Computed values

Within MACE-MPA-0+D3(BJ) (machine-learned potential), rhombohedral aluminum carbide (R-3m) is found to have a volume of 11.4 Å³/atom. As measured, it has a volume of 11.42 Å³/atom (diffraction). Within MACE-MPA-0 (machine-learned potential), niobium nitride (NbN) (P63mc) is found to have a volume of 13.0 Å³/atom. In the lab, NbN (Fm-3m) shows a volume of 10.47 Å³/atom (diffraction). Within rev-vdW-DF2, lead(II) oxide (PbO) (Pmn21) (biaxial ε∥ = +0.75%, (010) plane) is found to have a volume of 19.3 Å³/atom. As measured, unstrained PbO (P4/nmm) has a volume of 19.84 Å³/atom (diffraction). Within Tersoff (force field), 2H-gallium arsenide (biaxial ε∥ = -0.75%, (0001) plane) is found to have a volume of 22.4 Å³/atom. Measurements on unstrained GaAs (F-43m) find a volume of 22.59 Å³/atom (diffraction). Within PBE+U, InRhEu (Pnma) is found to have a volume of 23.7 Å³/atom. Sn2CGe (P3m1) was studied in PBE, where its volume equals 23.1 Å³/atom. HfPtSi (F-43m) was studied in PBEsol, where its volume equals 18.4 Å³/atom. Experimentally, HfPtSi (Pnma) has a volume of 15.91 Å³/atom (diffraction). Ni3CdCs4F12 (R-3m) (biaxial ε∥ = +1.2%, (0001) plane) was studied in PBEsol, where its volume equals 16.6 Å³/atom. Experimentally, unstrained Ni3CdCs4F12 (R-3m) has a volume of 16.70 Å³/atom (diffraction). Within SevenNet-l3i5 (machine-learned potential), Ta3SbO10 (Pmm2) is found to have a volume of 14.2 Å³/atom. Within r²SCAN, bixbyite gadolinium oxide is found to have a volume of 15.8 Å³/atom. As measured, it has a volume of 15.70 Å³/atom (diffraction). Al2NbTi (Pmmm) was studied in PBEsol, where its volume equals 16.0 Å³/atom. Mn9Co3O16 (P-4m2) was studied in PBE+U, where its volume equals 11.3 Å³/atom. Y2Sc3N5 (Immm) was studied in MACE-MPA-0 (machine-learned potential), where its volume equals 12.9 Å³/atom. Within PBE+D3(BJ), Ga2Hg2SSe3 (P3m1) is found to have a volume of 23.9 Å³/atom. Within PBE+U, CoCu2SiO4 (Pmn21) is found to have a volume of 11.6 Å³/atom. Ti2LaKO6 (I-42m) (biaxial ε∥ = -1.5%, (001) plane) was studied in PBEsol, where its volume equals 11.5 Å³/atom.